Calculated properties

## Cu2Ta3NbO11 (P21)
r²SCAN+U results
bulk elastic modulus: 181 GPa

## barium strontium cobalt nitride Ba₃Sr₂Co₂N₄ (P2₁/c, no. 14)
DFT-r2SCAN results
bulk elastic modulus: 48 GPa

## Zr8Re (R-3)
DFT-r2SCAN results
bulk elastic modulus: 94 GPa

## MgGa₃GeN₅ (C222₁, no. 20)
DFT-r2SCAN results
bulk elastic modulus: 184 GPa

## strontium gold telluride Sr₂AuTe (Cmcm, no. 63)
r²SCAN+rVV10 results
bulk elastic modulus: 36 GPa

## lithium magnesium tin telluride Li₂MgSn₂Te₄ (R3̄m, no. 166)
r²SCAN+rVV10 results
bulk elastic modulus: 41 GPa

## cobalt platinum oxide CoPtO₃ (R3̄, no. 148)
DFT-r2SCAN results
bulk elastic modulus: 198 GPa

## FeAu2RhO4 (R-3m)
r²SCAN+U results
bulk elastic modulus: 176 GPa

## LiIn4AlS8 (F-43m)
DFT-r2SCAN results
bulk elastic modulus: 68 GPa

## lithium barium molybdenum oxide Li₂BaMo₂O₈ (C2/c, no. 15)
DFT-r2SCAN results
bulk elastic modulus: 37 GPa

## zinc beryllium telluride ZnBeTe₂ (R3m, no. 160)
DFT-r2SCAN results
bulk elastic modulus: 54 GPa

## potassium aluminum oxide K₈Al₂O₇ (P2₁/c, no. 14)
DFT-r2SCAN results
bulk elastic modulus: 43 GPa

## cesium indium oxide CsInO (P3₁21, no. 152)
r²SCAN+rVV10 results
bulk elastic modulus: 18 GPa

## fergusonite LaNbO₄ (C2/c, no. 15)
DFT-r2SCAN results
bulk elastic modulus: 103 GPa
observed: bulk modulus = 111 GPa (high-pressure study to 3.3 GPa)

## Mg-Ni-Ga compound Mg₂NiGa (F4̄3m, no. 216)
DFT-r2SCAN results
bulk elastic modulus: 82 GPa

## V₂SiAs (P6̄m2, no. 187)
DFT-PBEsol results
bulk elastic modulus: 168 GPa

## cesium cadmium telluride Cs₂Cd₃Te₄ (P4₂/mcm, no. 132)
r²SCAN+rVV10 results
bulk elastic modulus: 21 GPa

## ZrNb2C3 (P-3m1)
DFT-r2SCAN results
bulk elastic modulus: 284 GPa

## MgGa (P42/mnm)
DFT-r2SCAN results
bulk elastic modulus: 44 GPa

## V₃(O₂)F₁₃ (P2₁/m, no. 11)
r²SCAN+U+rVV10 results
bulk elastic modulus: 16 GPa

## In₄Al₄SnSiTe₈ (P4̄, no. 81)
r²SCAN+rVV10 results
bulk elastic modulus: 33 GPa

## Ni-Be compound Ni₂Be (I4/mcm, no. 140)
DFT-r2SCAN results
bulk elastic modulus: 202 GPa

## GaGe₂SbTe₆ (P312, no. 149)
r²SCAN+rVV10 results
bulk elastic modulus: 26 GPa

## sodium nickel fluoride NaNiF₅ (P2₁2₁2₁, no. 19)
DFT-r2SCAN results
bulk elastic modulus: 37 GPa

## ThOSe (P4/nmm, no. 129)
r²SCAN+rVV10 results
bulk elastic modulus: 130 GPa

## BeSiSb₂ (Pna2₁, no. 33)
DFT-r2SCAN results
bulk elastic modulus: 62 GPa

## Ba2AlPaO6 (Fm-3m)
DFT-r2SCAN results
bulk elastic modulus: 153 GPa

## lithium yttrium cadmium telluride LiYCd₂Te₄ (P3m1, no. 156)
r²SCAN+rVV10 results
bulk elastic modulus: 35 GPa

## HgWS2 (P-6m2)
r²SCAN+rVV10 results
bulk elastic modulus: 52 GPa

## mercury zinc telluride HgZn₂Te₃ (Cc, no. 9)
r²SCAN+rVV10 results
bulk elastic modulus: 49 GPa

## lithium tantalum oxide Li₈TaO₆ (P1̄, no. 2)
DFT-r2SCAN results
bulk elastic modulus: 106 GPa

## CoIr₂SeS₃ (R3̄m, no. 166)
r²SCAN+rVV10 results
bulk elastic modulus: 110 GPa